Computed values

- rocksalt CdTe, +1.5% isotropic strain within the (110) plane: r²SCAN cell volume per atom 29 Å3/atom [measured: unstrained CdTe (F-43m): volume 34.01 Å³/atom (diffraction)]
- Pb2TiBiSe6 [R-3, no. 148], -2% isotropic strain within the (0001) plane: MS1 theoretical band gap 0.0 eV
- 1T-NbS2 [P-3m1, no. 164]: PBEsol+DMFT highest long-lived on-site d-electron moment in the paramagnetic (PM) phase 0.162 μB, largest instantaneous d-shell magnetic moment 1.675 μB, effective mass enhancement 1.115
- CdCN2 [R-3m, no. 166], -0.8% isotropic strain within the (0001) plane: HSE theoretical direct band gap 3.722 eV, E_strain 0.837 meV per atom, average in-plane stress (tensile positive) -1.096 GPa
- alpha-BeO, under uniaxial strain of -2.4% in the [1-100] direction: PET-OMat-S (machine-learned potential) E_strain 4.730 meV per atom, stress along the uniaxial loading direction (positive for tension) -8.941 GPa
- Mg2Ni3O8 [C2/m, no. 12]: HSE theoretical band gap 2.6 eV
- KMg4As3 [P4/mmm]: r²SCAN mass per unit volume 2.949 g cm⁻³, mean nearest-neighbour distance 2.772 angstrom, lattice constant a 4.430 angstrom, c 10.36 angstrom, average distance from the Mg site to its 4 nearest neighbors 2.692 angstrom
- CaAu4In2Sn [R-3m, no. 166]: GGA-PBEsol cell volume per atom 21 Å3/atom
- Co2Pd2Ni [I4mm, no. 107]: PBEsol+DMFT highest long-lived on-site d-electron moment in the paramagnetic (PM) phase 1.318 μB, largest instantaneous d-shell magnetic moment 1.804 μB, effective mass enhancement 3.092
- ZnIrH6 [R-3, no. 148]: BEEF-vdW density of states N(E) averaged over approximately E_F ± 0.2 eV 0.211 states/eV per atom
- In7GaP5Sb3 [R3m], +0.75% biaxial strain in the (0001) plane: r²SCAN lattice constant a 4.339 angstrom, c 84.40 angstrom, mass per unit volume 5.045 g cm⁻³, mean nearest-neighbour distance 2.577 angstrom, distance from gallium to the closest atom in its first coordination shell 2.367 angstrom, longest center-to-vertex distance in the Ga coordination polyhedron 2.658 angstrom
- ZrTaRu2 [P4/mmm, no. 123], under uniaxial strain of +2.4% in the [100] direction: HSE density of states N(E) averaged over approximately E_F ± 0.2 eV 0.627 states/eV per atom, average v_F 3.928 10⁵ m/s, stress along the uniaxial loading direction (positive for tension) 1.854 GPa